Simulation summary

[r2SCAN+D3(BJ)-ATM] KNa2PO3S (Cm, #8), substitutional Cl impurity at the S site (Cl_S), substitution level 1/4: energy of substitution = 0.83 eV
[r²SCAN] Fe2TlS2 (I4/mmm, #139), substitutional Mn impurity at the Fe site (Mn_Fe), substitution level 1/10: energy of substitution = -0.23 eV
[r²SCAN] Sr2Pd3ZnSi4 (C222, #21), substitutional Cu impurity at the Pd site (Cu_Pd) (4-fold site), substitution level 1/9: energy of substitution = 1.02 eV
[r²SCAN] Mn5Ir (P-62m, #189), (10-10) surface plane, 3.8 Å thin film (remark: doubtful): N(E) within ~0.2 eV of EF = 0.612 states/eV per atom, spin polarization around the Fermi energy = 13.87 %, largest local magnetic moment (spin contribution) = 3.599 Bohr magnetons
[GGA-PBEsol] MgSO4 (I-4, #82), (100) surface plane, 10.4 Å thin film: ionisation energy = 8.22 eV
[PET-OMat-S (machine-learned potential)] AlIn3Ga4P6Sb2 (Pm, #6): volume = 25.1 A^3/atom
[HSE06] Ca2CuO3 (Immm, #71), substitutional Na impurity at the Ca site (Na_Ca), substitution level 1/10: N(E) within ~0.4 eV of EF = 0.064 states/eV per atom
[sX-LDA] SrScCuSeTe2 (Cmcm, #63), neutral Cu-on-Se antisite defect (Cu_Se), supercell size: 36 atoms: calculated largest energy gap near the Fermi level = 0.924 eV, net magnetic moment of the simulation cell (spin only) = 1 Bohr magnetons, largest local magnetic moment (spin contribution) = 0.117 Bohr magnetons
[r2SCAN+rVV10] FeCuBi2O6 (R3, #146), neutral Bi monovacancy (V_Bi) (site 2 of 2), 40-atom cell, chemical potentials of the pure elements (remark: not the ground state; doubtful: it includes the strain energy of another functional's geometry): ΔEf = 6.19 eV
[GGA-PBEsol] YLuF6 (Fm-3m): incompressibility = 81 GPa
[GGA-PBEsol] Sc3Rh2Ag (P4/mmm, #123): formation energy = -0.77 eV/atom
[LDA] Cr2GaC (R-3m, #166): net magnetic moment μ = 0.26 μ_B/atom
[LDA] Ba2CaCdTi2Se8 (Pm, #6) (remark: doubtful): electron effective mass = 1.66 m₀
[r²SCAN] WSi3C4 (Cm, #8), (010) surface plane, 4.6 Å thin film: surface energy σ = 2.16 J/m²
[r²SCAN] BaAg2 (P6/mmm): volume = 29.7 A^3/atom [experiment: BaAg2 (Imma): volume 27.99 Å³/atom (293 K, diffraction)]
[GGA-PBEsol] TiMo4S8Se2, neutral Ti-on-Mo antisite defect (Ti_Mo) (site 2 of 4) in a sheet, supercell size: 30 atoms (remark: doubtful): work function Φ = 5.52 eV